When ZnCu₂SiS₄ [Pmn2₁] is calculated with vdW-DF2, the unit-cell edge length a is 7.569 angstrom, the unit-cell edge length b is 6.670 angstrom and the c-axis lattice parameter is 6.343 angstrom. In experiments on it, a = 7.437, b = 6.4, c = 6.139 Å (296 K, diffraction, on the paper's own axes).
We ran r²SCAN on Li2SiO3 [Cmc21] and found that its unit-cell edge length a is 9.359 angstrom, its unit-cell edge length b is 5.367 angstrom and its c-axis lattice parameter is 4.658 angstrom. Experiment gives it a = 9.394, b = 5.404, c = 4.649 Å (298 K, diffraction, on the paper's own axes).
We ran HSE on Bi₂Mg₂Ca [P3̄m1] and found that its enthalpy of formation is -0.7 eV atom⁻¹.
When W₃Eu₂O₁₂ [C2/c] is calculated with HSEsol, the unit-cell edge length a is 7.639 angstrom, the unit-cell edge length b is 11.298 angstrom, the c-axis lattice parameter is 11.364 angstrom and the unit-cell angle β is 109.12 °.
When Ta4AlC3 [P63/mmc] is calculated with MS2, the elastic constant C33 is 441 GPa, the elastic constant C44 is 151 GPa and the elastic constant C66 is 171 GPa.
We ran r²SCAN on orthorhombic Sb₂Se₃ [Pnma] (remark: without LO-TO splitting) and found that its maximum zone-center phonon frequency (no LO-TO splitting) is 234 cm-1. Experimentally, it has a highest zone-centre phonon of 213.3 cm⁻¹ (orthorhombic Pbnm, single crystal, Raman spectroscopy).
We ran RPBE on tetragonal KN3 [I4/mcm] and found that its calculated energy band gap is 4.2 eV.
When Cu₃Ba₂O₄Cl₂ [I4/mmm] is calculated with revPBE, the volume is 21 A^3/atom. Measurements on it find a volume of 19.10 Å³/atom (diffraction).
We ran r²SCAN on C15 TaV2 [Fd-3m] and found that its compression modulus is 206 GPa. In the lab, TaV2 (Fd-3m) shows a bulk modulus of 200 GPa (C15, at low temperatures).
We ran PET-OMATPES (a learned potential that was trained on r²SCAN), at its own relaxed structure and not DFT's on IrGe [Pnma] and found that its volume is 16 A^3/atom. When it is measured, the volume is 15.37 Å³/atom (diffraction).
We ran LAK on chalcopyrite GaCuSe₂ [I4̄2d] and found that its longitudinal wave velocity v_l is 4.56 km/s, its shear wave velocity is 2.53 km/s and its Debye temperature θ_D is 292 K. Experiment gives it a Debye temperature of 280 K (chalcopyrite).
When spinel Rh₂CuS₄ [Fd3̄m] is calculated with r²SCAN+rVV10, the longitudinal wave velocity v_l is 5.54 km/s, the shear wave velocity is 2.52 km/s and the Debye temperature θ_D is 331 K.
When wurtzite AlN is calculated with revPBE (remark: the highest polar mode's), the ν_TO(Γ) is 639 cm-1. Experimentally, AlN (P63mc) has a zone-centre TO phonon of 670.8 cm⁻¹ (wurtzite, E1, Raman spectroscopy).
When cubic SiB₆ is calculated with revTPSS, the enthalpy of formation is 0.5 eV atom⁻¹. When SiB6 (phase not stated) is measured, the formation enthalpy is -117 kJ/mol.
We ran optB86b-vdW on LaB6 [Pm-3m] and found that its enthalpy of formation is -0.6 eV atom⁻¹. Measurements on it find a formation enthalpy of -400 kJ/mol (cubic hexaboride).
When D023 Al₃Zr is calculated with OFR2, the unit-cell edge length a is 3.991 angstrom and the c-axis lattice parameter is 17.195 angstrom. Experimentally, it has a = 4.007, c = 17.286 Å (D0_23).
When Ta₂NiBa₃O₉ [P3̄m1] is calculated with PBE+U, the spin moment at the Ni site is 1.75 μ_B.
When 2H-WSe₂ [P6₃/mmc] is calculated with optB88-vdW (remark: without LO-TO splitting), the maximum zone-center phonon frequency (no LO-TO splitting) is 295 cm-1. In experiments on it, the highest zone-centre phonon is 310 cm⁻¹ (resonant Raman scattering).
When zinc-blende GaSb [F-43m] is calculated with vdW-DF2, the ν_TO(Γ) is 182 cm-1. In experiments on it, the zone-centre TO phonon is 231 cm⁻¹ (zincblende, single crystal, 300 K, Raman scattering).
We ran PBE0 on HgSb4S8 [C2/c] (on the r2SCAN+rVV10 structure) and found that its calculated energy band gap is 2.4 eV. In experiments on it, the band gap is 1.68 eV (powder, diffuse reflectance absorption edge).
We ran HSEsol on MnLuO₃ [P6₃cm] and found that its calculated energy band gap is 2.7 eV. Experimentally, it has a band gap of 1.1 eV (single crystal, onset of optical conductivity).
When V₂NaO₄ [C2/c] is calculated with r²SCAN+D3, the net magnetic moment μ is 0.4 μ_B/atom.
We ran GLLB-SC on In₃CuK₂Se₆ [C2/c] (geometry from r2SCAN plus rVV10 nonlocal correlation) and found that its calculated energy band gap is 2.2 eV.
When xenotime YPO4 [I41/amd] is calculated with r²SCANh, the NAC-corrected ω_max at Γ is 1202 cm-1.
We ran optB88-vdW on sulvanite Cu3NbS4 [P-43m] and found that its volume is 21 A^3/atom. Experiment gives it a volume of 20.80 Å³/atom (294 K, diffraction).
When AgGaTe2 [I-42d] is calculated with r²SCANh, the enthalpy of formation is -0.4 eV atom⁻¹. In the lab, it shows a formation enthalpy of -140.2 kJ/mol.
We ran vdW-DF2 on α-SbO₂ and found that its volume is 14 A^3/atom. When it is measured, the volume is 12.81 Å³/atom (diffraction).
We ran LAK on IrHo [Pm3̄m] and found that its enthalpy of formation is -1.0 eV atom⁻¹. As measured, it has a formation enthalpy of -161 kJ/mol (298 K, high temperature calorimetry).
When β-NaFeO2-type GaLiSe₂ is calculated with SCAN, the enthalpy of formation is -1.0 eV atom⁻¹.
We ran r²SCAN on reedmergnerite (NaSi₃BO₈) and found that its elastic constant C33 is 119 GPa, its elastic constant C44 is 60.1 GPa and its elastic constant C66 is 39.5 GPa.
When C15 Fe₂Y [Fd3̄m] is calculated with GGA-PBE, the unit-cell edge length a is 7.274 angstrom. In the lab, it shows a = 7.37 Å (C15).
When IrSn2 [Fm-3m] is calculated with SCAN, the unit-cell edge length a is 6.318 angstrom. As measured, it has a = 6.34 Å (cF12).